Calculated properties

WLi2O4 [Fd-3m, No. 227], +2.4% biaxial strain parallel to (001) / optB88-vdW / volume: 11.3 Å^3/atom; vs experimental value: unstrained WLi2O4 (C2/c): volume 10.36 Å³/atom (diffraction)
VBrCl [Cm], at 1 GPa / LDA / net spin moment: 0.00 μB per atom
W3Nb3C2N4 [Cm, No. 8] / optB88-vdW (remark: doubtful: it includes the strain energy of another functional's geometry) / ΔH_f: -0.73 eV per atom
Hf2S3Se, sheet / r²SCAN / calculated electronic band gap: 1.15 eV
Cd3Be3SSe5 [P3m1] / SevenNet-l3i5+D3(BJ) (machine-learned potential) / VRH shear modulus G: 12.90 GPa / aggregate Young's modulus Y (VRH): 36.05 GPa / elastic stiffness coefficient c11: 73.86 GPa / elastic stiffness coefficient c12: 40.81 GPa / elastic stiffness coefficient c13: 43.12 GPa / elastic stiffness coefficient c33: 144.3 GPa
Mn2TiBa3O9 [Cmm2, No. 35] / PBE+U / lattice parameter a: 5.584 Å / lattice constant b: 16.75 Å / cell parameter along the c axis: 4.147 Å
VNbN2 [P-6m2, No. 187] / WC / near-Fermi-level density of states (DOS, window half-width ≈ 0.2 eV): 0.169 states/eV per atom / average Fermi velocity: 2.406 10⁵ m/s
Hg4ZnS5 [R3m] / PBE / lattice parameter a: 4.151 Å / cell parameter along the c axis: 51.20 Å / crystal density: 6.701 g cm⁻³ / nearest-neighbor distance averaged over all atoms: 2.515 Å / shortest S–X distance (X in the first shell): 2.346 Å / longest S–neighbour distance in the first coordination sphere: 2.582 Å
ZrTi5CrN7 [I4mm, No. 107], +3.6% shear deformation between [001] and [100] / PBEsol / nearest-neighbor distance averaged over all atoms: 2.054 Å / shortest Ti–X distance (X in the first shell): 1.963 Å / longest Ti–neighbour distance in the first coordination sphere: 2.313 Å
Hg3S2Se [Cm, No. 8] / r²SCAN / crystal density: 7.542 g cm⁻³ / nearest-neighbor distance averaged over all atoms: 2.589 Å / lattice parameter a: 15.74 Å / lattice constant b: 4.259 Å / cell parameter along the c axis: 10.15 Å / conventional unit cell angle β: 105.4 deg
VZrC2 [C2/m, No. 12], -1.6% axial strain in the [100] direction / RPBE / near-Fermi-level density of states (DOS, window half-width ≈ 0.2 eV): 0.446 states/eV per atom
Nb3TaSe8 [P2/m, No. 10] / GFN1-xTB (tight binding) / volume: 18.4 Å^3/atom
Ni5Pt3Si4 [P3m1, No. 156] / PET-OMat-S (machine-learned potential) / volume: 12.8 Å^3/atom
Cd3Na [Pm-3m, No. 221] / PET-MAD-S 1.6 (machine-learned potential) / bulk modulus K: 34 GPa
Cd2PI [P3m1, No. 156] / LDA / volume: 30.2 Å^3/atom
SnSiSe4 [C2, No. 5] / r²SCAN (remark: doubtful: it includes the strain energy of another functional's geometry) / ΔH_f: -0.34 eV per atom
ReHfS2Se2 [P3m1, No. 156], at the lattice parameters of MoReS2Se2 / PBE+D3(BJ) / nearest-neighbor distance averaged over all atoms: 2.477 Å / mean bond length between the Hf site and its 6 nearest neighbours: 2.554 Å
Cs2NaInI6 [P4/mmm], at 1.5 GPa / PBEsol / lattice parameter a: 5.860 Å / cell parameter along the c axis: 11.59 Å / crystal density: 4.860 g cm⁻³ / nearest-neighbor distance averaged over all atoms: 3.073 Å / shortest In–X distance (X in the first shell): 2.761 Å / longest In–neighbour distance in the first coordination sphere: 2.930 Å
half-Heusler CuMgSb / PBEsol / volume: 19.5 Å^3/atom; vs experimental value: volume 19.55 Å³/atom (diffraction)
strontiofluorite (SrF2), -1.6% biaxial strain parallel to (110) / PBE+D3(BJ) / electron effective mass: 0.51 m₀
InAgTe2 [P-4m2, No. 115], external pressure of 1.5 GPa / PBE / lattice parameter a: 4.536 Å / cell parameter along the c axis: 6.509 Å / crystal density: 5.925 g cm⁻³ / nearest-neighbor distance averaged over all atoms: 2.774 Å / shortest In–X distance (X in the first shell): 2.828 Å / longest In–neighbour distance in the first coordination sphere: 2.828 Å; vs experimental value: InAgTe2 (chalcopyrite, I-42d) at ambient pressure: density 6.12 g/cm³ (X-ray)
AlInN2 [P3m1, No. 156] / r²SCAN / calculated direct band gap: 0.584 eV; vs experimental value: Al0.5In0.5N (alloy, wurtzite, P63mc): optical gap 2.56 eV (film, sputtered on sapphire, degenerate n-type 10^20-10^21 cm-3, Burstein-Moss shifted)
W2Ta2SSe7 [P3m1, No. 156] / rev-vdW-DF2 / calculated electronic band gap: 0.00 eV
Ge5SiN8 [F-43m, No. 216], uniaxial ε_[001] = +1.5%, ε_⊥ = 0 / PBE / strain energy: 2.505 meV/atom / uniaxial stress (tension positive): 5.402 GPa